NdP3O9 (C2221): calculated and measured properties

### Volume
| source | value | notes |
|---|---|---|
| HSE06 hybrid DFT | 13.62 Å³/atom | calculated |
| r2SCAN+rVV10 | 13.29 Å³/atom | calculated |
| r2SCAN meta-GGA | 13.5 Å³/atom | calculated |
| measured | 13.35 Å³/atom | diffraction |